{"compound": "ordered In0.25Al0.75P0.75Sb0.25", "space_group": "R3m", "method": "r2SCAN", "a [angstrom]": 4.066, "length of lattice vector c [angstrom]": 40.01, "ρ [g cm⁻³]": 3.569, "average nearest-neighbor distance [angstrom]": 2.432}
{"compound": "Ba3Ga3Ge2SbO14", "space_group": "P321", "method": "HSE06", "remark": "without LO-TO splitting", "highest optical phonon frequency at Γ [cm-1]": 839}
{"compound": "spinel Al2CdO4", "space_group": "Fd-3m", "method": "r2SCAN", "heat of formation [eV per atom]": -2.7, "observed": "formation enthalpy -1917 kJ/mol, or -2.838 eV/atom (298 K, Kubaschewski's thermochemical tables)"}
{"compound": "TaW2Ru", "space_group": "F-43m", "method": "HSE06", "calculated Eg [eV]": 0.0}
{"compound": "ordered CdS0.25Se0.5Te0.25", "space_group": "I-4", "method": "PET-OMat-S (machine-learned potential)", "bulk modulus K [GPa]": 44}
{"compound": "ordered Rb0.5K0.5TlAg2Te2", "space_group": "C2/m", "method": "PBEsol", "remark": "without LO-TO splitting", "highest optical phonon frequency at Γ [cm-1]": 155}
{"compound": "Cu2MoMg", "space_group": "P4/mmm", "method": "PET-OMat-S (machine-learned potential)", "volume per atom [A^3/atom]": 14}
{"compound": "MnMoCo2", "space_group": "P4/mmm", "method": "PBEsol+SOC", "density of electronic states g(E) within roughly 0.4 eV on either side of the Fermi level [states/eV per atom]": 0.891, "max. atomic spin moment ms [μB]": 1.423, "magnitude of the largest atomic orbital magnetic moment [μB]": 0.015}